First-principles data

When KFe2S3 [Cmcm, no. 63] is calculated with PBEsol (remark: doubtful), the cell parameter a is 8.526 Å, the lattice parameter b is 10.70 Å and the lattice parameter c is 5.086 Å. When it is measured, a = 9.047, b = 11.005, c = 5.422 Å (powder, on the paper's own axes).
When monoclinic GaAlO3 is calculated with PBE, the cell parameter a is 12.27 Å, the lattice parameter b is 3.023 Å, the lattice parameter c is 5.761 Å, the ρ_calc is 4.622 g/cm³, the avg. NN distance rNN is 1.820 Å and the conventional-cell β is 103.4 °.
We ran r2SCAN on Sb_{Ca} in orthorhombic CaCl2 [Pnnm, no. 58] (25% Sb) and found that its cell parameter a is 6.189 Å, its lattice parameter b is 6.910 Å, its lattice parameter c is 4.080 Å, its mean dopant-site bond length (CN = 6) is 2.879 Å and its volume change per atom is 3.520 %.
When Y substituting for Sr in tetragonal SrHfO3 [I4/mcm] (1 in 6) is calculated with PBEsol, the cell parameter a is 5.677 Å, the lattice parameter c is 8.248 Å, the mean dopant-site bond length (CN = 8) is 2.603 Å and the volume change per atom is -1.078 %.
When ordered Sc0.5Al0.5N [P3m1, no. 156] is calculated with PBEsol, the cell parameter a is 3.328 Å and the lattice parameter c is 5.100 Å.
We ran PBE+D3(BJ) on In_{Mo} (site 3 of 4) in ordered MoS1.75Se0.25 [P3m1, no. 156] (1 in 16) and found that its cell parameter a is 3.181 Å, its lattice parameter c is 24.32 Å, its mean dopant-site bond length (CN = 6) is 2.613 Å and its volume change per atom is 1.233 %.
We ran PBE on Mg2CdZnTe4 [P1, no. 1] and found that its cell parameter a is 8.748 Å, its lattice parameter b is 8.758 Å and its lattice parameter c is 9.121 Å.
We ran PBEsol on CdZnS2 [Cmc21] (under -2% of biaxial strain in the (10-10) plane (on the ordered crystal's own axes)) and found that its cell parameter a is 3.859 Å, its lattice parameter b is 6.965 Å and its lattice parameter c is 12.80 Å.